First-principles data

PBEsol predicts that Cu3AgCo (I4mm, #107) (under biaxial strain of +0.8% in the (001) plane) has an ε_zz (z normal to the (001) plane) of -1.230 %. HSE06@PBE gives a 2D form of ordered InTe0.25Se0.625S0.125 (ε_yy = +3%, other strain components zero, y in-plane and ⊥ shortest lattice vector) a theoretical direct band gap of 2.034 eV. PBEsol predicts that a 2D form of HfSTe has a lowest ω_opt(Γ) (< 0 if imaginary) of 90.66 1/cm. Stillinger-Weber (force field) predicts that Zn2SSe (P63mc) (+3% biaxial strain in the (0001) plane) (remark: without LO-TO splitting) has a highest Γ-point phonon frequency of 430 1/cm. PBE gives ZrPbSc2O6 (Pmn21, #31) (+3% uniaxial strain parallel to [100]) an average volume per atom of 13 Å³/atom. PBE predicts that rhombohedral NbKO3 (-0.5% uniaxial strain parallel to [11-20]) has a strain energy per atom of 0.094 meV atom⁻¹ and a uniaxial stress (+ tensile, − compressive) of -0.381 GPa. r2SCAN predicts that ordered Sn0.25Si0.75C (Amm2, #38) (+1.6% [100] uniaxial strain, lateral dimensions fixed) has a hole conductivity effective mass (directional harmonic mean) of 0.444 m0, a strain energy per atom of 3.857 meV atom⁻¹ and a uniaxial stress (+ tensile, − compressive) of 6.662 GPa. PET-OMAD-S (machine-learned potential) gives GaIn5N6 (P3m1, #156) an average volume per atom of 15 Å³/atom. HSE06@PBE gives beta-NaS (under biaxial strain of -0.5% in the (0001) plane) a theoretical direct band gap of 2.339 eV. PET-OMAD-S (machine-learned potential) predicts that CuPt-ordered InGaP2 (R3m) (+2% biaxial strain in the (0001) plane, other dimensions held) (remark: without LO-TO splitting) has a highest Γ-point phonon frequency of 330 1/cm. As measured, unstrained InGaP2 (alloy, F-43m) has a highest zone-centre phonon of 372 cm⁻¹ (infrared transmission). mBJ predicts that SnK5As3 (P21/c, #14) (ε_biax = +1% in the (001) plane, all other strains zero) has a theoretical direct band gap of 1.771 eV. PBE predicts that zinc blende GaP has an average volume per atom of 21 Å³/atom. Measurements on it find a volume of 20.24 Å³/atom (diffraction). PW91 gives Cr5B3 (I4/mcm, #140) a theoretical E_gap of 0.0 eV. Measurements on Cr5B3 (I4/mcm) find a band gap of 0 eV (metallic, no gap). PBEsol predicts that a 2D form of MoS2 (uniaxially strained by +3% along a shortest lattice vector) has a conduction band minimum below the vacuum level of 4.4 eV. GLLB-SC gives Li4SiGeO6 (Cm) (-1.2% uniaxial strain along [001]) (remark: doubtful: the differences between the cells may be largely numerical noise or rounding) a hole conductivity effective mass (directional harmonic mean) of 3.068 m0. LDA predicts that RbCoF3 (Pm-3m) has a magnetic moment per atom of 0.0 μB/atom.